Calculated properties

crystal & symmetry & functional & volume per atom [Å^3/atom] & measured \\
\hline
monoclinic CuBr2 (copper(II) bromide) & C2/m & r2SCAN & 27 & volume 25.58 Å³/atom (293 K, diffraction) \\
rhombohedral Ge3Sb4O12 & R3 & PBE & 29 & - \\